DFT results

monoclinic AuAlC$_2$N$_4$ [#12], neutral nitrogen vacancy (site 1 of 2), 24-atom cell
functional: DFT-PBE
theoretical maximum bandgap in the neighbourhood of the Fermi energy: 1.803 eV
theoretical energy of the lowest unoccupied state relative to the highest occupied state: 0.000 eV

MgTiO$_3$, nitrogen-for-oxygen substitution in a sheet, 1 in 18
functional: DFT-HSE06
remark: doubtful
theoretical maximum bandgap in the neighbourhood of the Fermi energy: 2.606 eV

rhombohedral ScInAl$_2$S$_6$ [#146], mercury-for-aluminum substitution (site 2 of 2), 25% Hg
functional: DFT-PBEsol
theoretical maximum bandgap in the neighbourhood of the Fermi energy: 1.663 eV
theoretical energy of the lowest unoccupied state relative to the highest occupied state: 0.000 eV

trigonal MgCd$_3$Zn$_2$S$_6$ [#156], indium-for-zinc substitution (site 2 of 2), 1 in 6
functional: PBEsol0
theoretical maximum bandgap in the neighbourhood of the Fermi energy: 1.583 eV
theoretical energy of the lowest unoccupied state relative to the highest occupied state: 0.000 eV

tetragonal SrTiO$_3$ [#140]
functional: HSEsol
theoretical maximum bandgap in the neighbourhood of the Fermi energy: 3.411 eV
theoretical energy of the lowest unoccupied state relative to the highest occupied state: 3.411 eV
expt.: band gap 3.26 eV (perovskite, single crystal, 3 K, optical absorption)

trigonal C$_5$Si [#156], aluminum-for-carbon substitution (site 5 of 5), under +0.75% of biaxial strain in the (0001) plane ({111} on the underlying cubic axes), 1 in 45
functional: DFT-PBEsol
theoretical maximum bandgap in the neighbourhood of the Fermi energy: 0.804 eV
theoretical energy of the lowest unoccupied state relative to the highest occupied state: 0.000 eV

fluorite-type SrCl$_2$ [#225], neutral chlorine vacancy, 24-atom cell
functional: DFT-HSE06
theoretical maximum bandgap in the neighbourhood of the Fermi energy: 4.705 eV
theoretical energy of the lowest unoccupied state relative to the highest occupied state: 0.996 eV
total magnetization of the cell: 1 μ_B
maximum spin magnetic moment on a single atom: 0.025 μ_B
expt.: undoped SrCl2 (Fm-3m): band gap 7.5 eV (Cl K and L2)

tetragonal AlPO$_4$ [#82], gallium-for-aluminum substitution, under -1% of biaxial strain in the (001) plane, 1 in 8
functional: PBE0@PBE
theoretical maximum bandgap in the neighbourhood of the Fermi energy: 8.245 eV
theoretical energy of the lowest unoccupied state relative to the highest occupied state: 8.245 eV
expt.: undoped AlPO4 (phase not stated): optical gap 8.1 eV

trigonal MgCd$_2$Se$_3$ [#156], sulfur-for-selenium substitution (next to 4 Cd), 1 in 12
functional: DFT-PBE
theoretical maximum bandgap in the neighbourhood of the Fermi energy: 0.995 eV
theoretical energy of the lowest unoccupied state relative to the highest occupied state: 0.995 eV

SnSiC2 [P63mc]
functional: DFT (LDA)
theoretical maximum bandgap in the neighbourhood of the Fermi energy: 1.218 eV
theoretical energy of the lowest unoccupied state relative to the highest occupied state: 1.218 eV

tetragonal HfZrSi$_2$O$_8$ [#119]
functional: PBE0
theoretical maximum bandgap in the neighbourhood of the Fermi energy: 7.253 eV
theoretical energy of the lowest unoccupied state relative to the highest occupied state: 7.253 eV

InGa2Al3N6 [Cm], neutral Al vacancy (site 1 of 3), 36-atom cell
functional: DFT-PBEsol
theoretical maximum bandgap in the neighbourhood of the Fermi energy: 1.419 eV
theoretical energy of the lowest unoccupied state relative to the highest occupied state: 0.000 eV

wurtzite AlN [#186], carbon-for-nitrogen substitution, under -0.5% of biaxial strain in the (0001) plane, 25% C
functional: DFT-PBEsol
theoretical maximum bandgap in the neighbourhood of the Fermi energy: 2.147 eV
theoretical energy of the lowest unoccupied state relative to the highest occupied state: 0.000 eV
expt.: undoped AlN (wurtzite, P63mc): band gap 6.2 eV (300 K, direct)

monoclinic CaGa$_4$O$_7$ [#15]
functional: DFT (LDA)
theoretical maximum bandgap in the neighbourhood of the Fermi energy: 2.387 eV
theoretical energy of the lowest unoccupied state relative to the highest occupied state: 2.387 eV

K2TaSbO6 [Fm-3m], N substituting for O, 1 in 24
functional: HSE03
theoretical maximum bandgap in the neighbourhood of the Fermi energy: 2.635 eV
theoretical energy of the lowest unoccupied state relative to the highest occupied state: 0.000 eV
total magnetization of the cell: 1 μ_B
maximum spin magnetic moment on a single atom: 0.625 μ_B

orthorhombic LaTaO$_4$, neutral oxygen vacancy (site 2 of 4), 24-atom cell
functional: PBE0@PBE
theoretical maximum bandgap in the neighbourhood of the Fermi energy: 3.626 eV
theoretical energy of the lowest unoccupied state relative to the highest occupied state: 2.030 eV

monoclinic ordered Si$_{2.5}$Ge$_{0.5}$N$_4$ [#6], neutral nitrogen vacancy (site 2 of 8), 28-atom cell
functional: DFT-HSE06
theoretical maximum bandgap in the neighbourhood of the Fermi energy: 1.861 eV
theoretical energy of the lowest unoccupied state relative to the highest occupied state: 1.684 eV
total magnetization of the cell: 1 μ_B
maximum spin magnetic moment on a single atom: 0.227 μ_B

trigonal GaAl$_2$N$_3$ [#156]
functional: HSE06@PBE
theoretical maximum bandgap in the neighbourhood of the Fermi energy: 4.289 eV
theoretical energy of the lowest unoccupied state relative to the highest occupied state: 4.289 eV
expt.: GaAl2N3 (alloy, P63mc): band gap 4.87 eV (film, optical transmittance and reflectance)

rhombohedral Li$_{16}$TaNbP$_8$O [#146]
functional: DFT-PBE
theoretical maximum bandgap in the neighbourhood of the Fermi energy: 1.962 eV
theoretical energy of the lowest unoccupied state relative to the highest occupied state: 1.962 eV

rhombohedral ordered GaP$_{0.5}$As$_{0.5}$ [#160], silicon-for-phosphorus substitution (site 1 of 2), 12.5% Si
functional: AM05
theoretical maximum bandgap in the neighbourhood of the Fermi energy: 0.849 eV
theoretical energy of the lowest unoccupied state relative to the highest occupied state: 0.000 eV
expt.: undoped GaP0.5As0.5 (alloy, F-43m): band gap 2.0 eV (300 K)

hexagonal Y$_4$As$_2$S$_3$ [#187], strontium-for-yttrium substitution (10-fold site), 1 in 12
functional: DFT-r2SCAN
remark: doubtful: the k-points may have missed a band edge, or a crossing of bands
theoretical maximum bandgap in the neighbourhood of the Fermi energy: 0.238 eV

rhombohedral ordered Mg$_{0.5}$Zn$_{0.5}$Se [#160], neutral selenium vacancy (next to 3 Mg and 1 Zn), 28-atom cell
functional: HSE06+D3(BJ)
theoretical maximum bandgap in the neighbourhood of the Fermi energy: 2.593 eV
theoretical energy of the lowest unoccupied state relative to the highest occupied state: 2.593 eV

BiTeCl [P63mc], neutral Te vacancy, under +1.6% of biaxial strain in the (0001) plane (on the ordered crystal's own axes), 24-atom cell
functional: PBEsol+D3
remark: doubtful
theoretical maximum bandgap in the neighbourhood of the Fermi energy: 0.638 eV
expt.: BiTeCl (P63mc): band gap 0.77 eV (an absorption edge that doping may raise slightly, at 5 K, by infrared transmission, on thin flakes)

perovskite KNiF$_3$, neutral nickel vacancy, 40-atom cell
functional: DFT-r2SCAN
theoretical maximum bandgap in the neighbourhood of the Fermi energy: 1.776 eV
theoretical energy of the lowest unoccupied state relative to the highest occupied state: 0.000 eV
expt.: undoped KNiF3 (cubic perovskite, Pm-3m): band gap 6.2 eV (approximate value)

tetragonal ZnIn$_2$S$_4$ [#141], copper-for-zinc substitution, 1 in 4
functional: DFT-r2SCAN
theoretical maximum bandgap in the neighbourhood of the Fermi energy: 1.754 eV
theoretical energy of the lowest unoccupied state relative to the highest occupied state: 0.000 eV
expt.: undoped ZnIn2S4 (hexagonal, P63mc): band gap 2.5 eV (powder, 300 K, UV-Vis diffuse reflectance)

monoclinic Ga$_4$ScAlN$_6$ [#8], sulfur-for-nitrogen substitution (site 2 of 6), 1 in 18
functional: DFT-r2SCAN
theoretical maximum bandgap in the neighbourhood of the Fermi energy: 2.491 eV
theoretical energy of the lowest unoccupied state relative to the highest occupied state: 0.000 eV

Mg3ZnO4 [R-3m], N substituting for O (next to 3 Mg and 3 Zn), 1 in 16
functional: HSEsol
theoretical maximum bandgap in the neighbourhood of the Fermi energy: 3.376 eV
theoretical energy of the lowest unoccupied state relative to the highest occupied state: 0.000 eV
total magnetization of the cell: 1 μ_B
maximum spin magnetic moment on a single atom: 0.473 μ_B

HfZr3O8 [Amm2], neutral Zr interstitial, 24-atom cell
functional: DFT-HSE06
theoretical maximum bandgap in the neighbourhood of the Fermi energy: 2.745 eV
theoretical energy of the lowest unoccupied state relative to the highest occupied state: 1.770 eV

PbSi5C6 [P3m1], neutral Si-on-C antisite (site 2 of 6), 36-atom cell
functional: HSEsol
theoretical maximum bandgap in the neighbourhood of the Fermi energy: 0.854 eV
theoretical energy of the lowest unoccupied state relative to the highest occupied state: 0.854 eV

TaVO5 [Pnma], Mo substituting for Ta, 1 in 4
functional: DFT-HSE06
theoretical maximum bandgap in the neighbourhood of the Fermi energy: 2.244 eV
theoretical energy of the lowest unoccupied state relative to the highest occupied state: 0.000 eV

rhombohedral Mg$_2$NCl [#166]
functional: DFT-PBEsol
theoretical maximum bandgap in the neighbourhood of the Fermi energy: 2.361 eV
theoretical energy of the lowest unoccupied state relative to the highest occupied state: 2.361 eV

monoclinic ordered Sc$_{0.125}$Al$_{0.875}$N [#8], mercury-for-aluminum substitution (site 3 of 5), 14.3% Hg
functional: r2SCAN+rVV10
theoretical maximum bandgap in the neighbourhood of the Fermi energy: 2.198 eV
theoretical energy of the lowest unoccupied state relative to the highest occupied state: 0.000 eV